DFT results

Compound & Space group & Case & Method & Remark & Result & experiment \\
\hline
orthorhombic perovskite LaScO$_3$ & - & - & MACE-MPA-0 (machine-learned potential) & - & ΔE relative to P2/m -178.3 meV/atom & - \\
Mn$_3$TeO$_6$ & R-3, no. 148 & - & DFT-PBE & not the ground state & lattice parameter a 8.939 angstrom; unit cell dimension c 10.85 angstrom; ρ$_{calc}$ 5.155 g/cm^3; avg. NN distance r$_{NN}$ 2.011 angstrom; minimum first-shell coordination distance d$_{min}$ of O 1.969 angstrom; longest O bond length in the first coordination shell 2.257 angstrom & a = 8.867, c = 10.673 Å (rhombohedral, ceramic, hexagonal setting, diffraction), density 5.31 g/cm³ (Mg3TeO6 type, X-ray density) \\
Sn & Pm-3m, no. 221 & - & DFT-PBEsol & - & shear modulus (VRH average) 15.68 GPa; aggregate Young's modulus Y (VRH) 42.89 GPa; c$_{11}$ 134.1 GPa; c$_{12}$ 14.23 GPa; c$_{44}$ 3.35 GPa; Poisson's ratio (Voigt–Reuss–Hill average) 0.368 & Sn (I41/amd): Young's modulus 53.94 GPa (polycrystal, 298 K), Poisson's ratio 0.33 (293 K, annealed); Sn (tetragonal, I41/amd): shear modulus 18.4 GPa \\
α-Ti$_3$AlC$_2$ & - & - & PBE+SOC & - & DOS within ~0.4 eV of E$_F$ 0.328 states/eV per atom & - \\
Pt$_7$Ge$_2$Si$_2$ & P3m1, no. 156 & on the lattice of Co7Ge2Si2 & vdW-DF2 & - & DOS within ~0.4 eV of E$_F$ 0.248 states/eV per atom & - \\
scandium bismuth manganese oxide (ScBiMn$_2$O$_6$) & R3, no. 146 & - & DFT-PBE & - & E$_f$ -1.98 eV per atom & - \\
GeSiO4 & I-4 & - & GLLB-SC & - & CBM effective mass 0.61 m₀ & - \\
ordered Mg$_{0.5}$Zn$_{0.5}$O & P-4m2, no. 115 & -0.75% biaxial strain in the (001) plane & DFT-r2SCAN & - & E(ε) − E(0) 0.443 meV/atom; avg. in-plane stress (+ = tension) -0.808 GPa & - \\
lanthanum oxide (LaO$_2$) & Fm-3m, no. 225 & at 4 GPa & DFT-PBEsol & - & volume per atom 14.8 A^3/atom & - \\
tantalum molybdenum selenide (TaMo$_3$Se$_8$) & P-6m2, no. 187 & +0.8% biaxial strain in the (0001) plane & PBE+D3(BJ) & doubtful & DOS within ~0.4 eV of E$_F$ 0.197 states/eV per atom & - \\
MgZn3Se2Te2 & P3m1 & - & PET-OMat-S (machine-learned potential) & - & B$_0$ 44 GPa & - \\
Li2AgAl3O6 & C2/m & -2.4% biaxial strain in the (001) plane, other dimensions held & MACE-MPA-0 (machine-learned potential) & - & E(ε) − E(0) 12.32 meV/atom; avg. in-plane stress (+ = tension) -9.226 GPa & - \\
silver copper mercury iodide (AgCuHgI$_4$) & P222, no. 16 & - & DFT-PBE & without LO-TO splitting & highest-frequency Γ mode without LO–TO splitting 126 1/cm & - \\
Au-Ag-In-Sn compound Au$_3$Ag$_2$In$_2$Sn$_2$ & Imm2, no. 44 & -2.25% biaxial strain in the (100) plane & DFT (LDA) & - & DOS within ~0.2 eV of E$_F$ 0.366 states/eV per atom & - \\
AuCu3-type ScIn3 & Pm-3m & - & DFT-PBE & - & Poisson's ratio (Voigt–Reuss–Hill average) 0.326; longitudinal wave velocity of the polycrystalline aggregate 3.506 km s⁻¹; transverse elastic wave velocity in the polycrystal 1.781 km s⁻¹; elastic Debye temperature θ$_D$ 207.7 K & - \\
copper beryllium arsenide (CuBe$_2$As$_2$) & P-3m1, no. 164 & - & DFT (LDA) & - & c$_{33}$ 186.6 GPa; c$_{44}$ 35.03 GPa; Poisson's ratio (Voigt–Reuss–Hill average) 0.332; longitudinal wave velocity of the polycrystalline aggregate 5.240 km s⁻¹; transverse elastic wave velocity in the polycrystal 2.630 km s⁻¹; elastic Debye temperature θ$_D$ 366.6 K & - \\
lithium gadolinium selenide (LiGdSe$_2$) & R-3m, no. 166 & - & DFT-PBE & - & net magnetization 1.75 μB/atom & - \\
ordered Al$_{0.5}$Ga$_{0.5}$N & P3m1, no. 156 & - & DFT-PBE & - & total (electronic + ionic) dielectric constant 9.7 & - \\
Pb-Sn-Bi compound PbSnBi$_2$ & P-6m2, no. 187 & - & PET-MAD-S 1.6 (machine-learned potential) & - & c$_{11}$ 47.74 GPa; c$_{12}$ 58.94 GPa; c$_{13}$ 10.08 GPa; c$_{33}$ 93.80 GPa; c$_{44}$ 6.30 GPa & - \\
gallium nitride (GaN) & - & - & DFT-PBE & - & volume per atom 11.8 A^3/atom & volume 11.52 Å³/atom (diffraction) \\
Hf6ZrTaN8 & Fmm2 & +2% biaxial strain in the (100) plane & DFT-PBEsol & - & lattice parameter a 6.148 angstrom; unit-cell edge length b 11.00 angstrom; unit cell dimension c 10.97 angstrom; ρ$_{calc}$ 13.03 g/cm^3; avg. NN distance r$_{NN}$ 2.241 angstrom; minimum first-shell coordination distance d$_{min}$ of N 2.221 angstrom & - \\
ordered InP$_{0.4}$As$_{0.6}$ & Imm2, no. 44 & - & DFT-r2SCAN & - & CBM effective mass 0.03 m₀ & - \\
copper nickel indium antimonide (Cu$_3$Ni$_3$In$_2$Sb$_2$) & Pmm2, no. 25 & - & PET-OMat-S (machine-learned potential) & - & volume per atom 16.6 A^3/atom & - \\
Ti-Mo compound TiMo & Cmmm, no. 65 & -0.5% uniaxial strain along [010] & DFT (LDA) & - & lowest optical phonon frequency at Γ (imaginary shown as negative) 182.9 1/cm & - \\